| compound | symmetry | case | functional | volume [Å³ per atom] | lab value |
|---|---|---|---|---|---|
| ReFeAs | P6̄2m | - | DFT-PBE | 13.2 | - |
| thortveitite-type Mg2As2O7 | C2/m | -2% biaxial strain in the (001) plane | DFT-PBEsol | 11.8 | unstrained Mg2As2O7 (C2/m): volume = 11.77 Å³/atom (diffraction) |
| Sr₂TiHfO₆ | I4/m | - | MACE-MPA-0 (machine-learned potential) | 13.1 | - |
| CeAuSn | P6₃mc | under uniaxial strain of +2% in the [0001] direction | DFT-PBEsol | 24.2 | unstrained CeAuSn (P63mc): volume = 24.89 Å³/atom (diffraction) |
| Pb₂SnTiO₆ | Amm2 | biaxially strained by +0.5% in the (001) plane | DFT-PBEsol | 13.1 | - |
| TiMoN2 | P-3m1 | - | DFT-PBEsol | 9.6 | - |
| marcasite-type OsAs₂ | - | biaxially strained by +1.5% in the (010) plane | DFT (LDA) | 17.3 | unstrained OsAs2 (Pnnm): volume = 16.66 Å³/atom (298 K, diffraction) |
| Sc₂O₂Se | I4/mmm | at 15 GPa | PET-OMat-S (machine-learned potential) | 13.3 | - |
| CuCrHfSe₄ | P2/m | under uniaxial strain of +1% in the [001] direction | DFT-PBEsol | 19.6 | - |
| Sn₇C | P4̄3m | - | GFN1-xTB (tight binding) | 28.1 | - |
| Mn₃Fe₃GaGe | P4mm | biaxially strained by +1.5% in the (001) plane | MACE-MPA-0 (machine-learned potential) | 12.5 | - |
| SrPbP | P6̄m2 | - | PET-OMat-S (machine-learned potential) | 29.8 | - |